DFT results

Crystal; Space group; Theory; Result; measured
monoclinic Rh₅B₂; C2/m, #12; r²SCAN; "maximum atomic magnetic moment μ_max 0.20 Bohr magnetons; J_s 0.13 T; abs(P(E_F)) 4 %; min(E_non-FM) − E_FM 0.0 meV per magnetic atom"; -
trigonal BaGe₂S₅; P31m, #157; r²SCAN+rVV10; ΔE_f -0.97 eV per atom; -
cubic Rb₂NaInBr₆; Fm-3m, #225; r²SCAN+rVV10; ΔE_f -1.58 eV per atom; -
monoclinic MgMnPN₃; Cc, #9; r²SCAN+rVV10; net magnetization 0.00 μB per atom; -
LiBaF3; P63/mmc; r²SCAN; calculated energy gap 7.65 eV; LiBaF3 (Pm-3m): optical gap 10.08 eV (single crystal, VUV absorption edge)
Ti4Nb3Ga; R-3m; GGA-PBE; "density 6.56 g/cm3; cohesive energy per atom 5.67 eV per atom; density of states at the Fermi energy 1.52 per eV per atom"; -
LiCo3Rh4; P4/mmm; r²SCAN; ΔE_f -0.04 eV per atom; -
rhombohedral MgHfO₃ (magnesium hafnate); R3c, #161; an optimally tuned hybrid (PBE-based, with a spin-orbit correction); calculated direct–fundamental bandgap difference (optimally tuned hybrid functional) 0.00 eV; -
B20 CoSi; P213; LDA; ΔE_f -0.77 eV per atom; formation enthalpy -24 kcal/mol (FeSi type)
perovskite LaErO₃; -; GGA-PBE; atomic volume 15.2 Å3/atom; volume 15.00 Å³/atom (diffraction)
monoclinic InS (indium(II) sulfide); C2/m, #12; GGA-PBE; "density 4.33 g/cm3; cohesive energy per atom 3.21 eV per atom"; InS (Pnnm): density 5.18 g/cm³
tetragonal Ag₃Mo₂F₂₀; P4/m, #83; r²SCAN+U; ΔE_f -1.89 eV per atom; -
rhombohedral Ni₇Cu₂Al₅; R-3m, #166; GGA-PBE; atomic volume 11.9 Å3/atom; -
rhombohedral CoIr₂Pd₂; R-3m, #166; r²SCAN; ΔE_f 0.01 eV per atom; -
tetragonal MnBr₂ (manganous bromide); P4₂/nmc, #137; r²SCAN+U+rVV10; "maximum atomic magnetic moment μ_max 4.41 Bohr magnetons; J_s 0.00 T; min(E_non-FM) − E_FM -39.5 meV per magnetic atom"; MnBr2 (trigonal, P-3m1): ordered moment 5 μB (for Mn, 1.35 K)
monoclinic BiMnO₃ (bismuth manganese trioxide); Cc, #9; r²SCAN+U; "density 8.32 g/cm3; formation energy ΔE_cp relative to the most competing phases 28 meV atom⁻¹; density of states at the Fermi energy 0.06 per eV per atom"; BiMnO3 (perovskite): density 8.43 g/cm³ (from unit-cell volume)
cubic Ba₂PbHfO₆; Fm-3m, #225; HSE; atomic volume 15.0 Å3/atom; -
NdPd2Ag5; I4/mmm; r²SCAN; ΔE_f -0.32 eV per atom; -
orthorhombic Mn₆FeIr₃; Cmmm, #65; r²SCAN; "density 11.82 g/cm3; formation energy ΔE_cp relative to the most competing phases 47 meV atom⁻¹; cohesive energy per atom 4.86 eV per atom; density of states at the Fermi energy 0.61 per eV per atom"; -
GePO2F5; I212121; r²SCAN; ΔE_f -2.49 eV per atom; -
cubic KMnCrF₆; F-43m, #216; r²SCAN+U fit to orders, Monte Carlo; T_C (energy-mapping method) 71 K; -
orthorhombic K₂SrSn₄; Cmcm, #63; r²SCAN; "density 3.58 g/cm3; cohesive energy per atom 2.68 eV per atom"; -
orthorhombic MgAuIn; Pnma, #62; r²SCAN; ΔE_f -0.41 eV per atom; -
monoclinic Fe₂W₃O₁₂; Pm, #6; r²SCAN+U; ΔE_f -1.97 eV per atom; -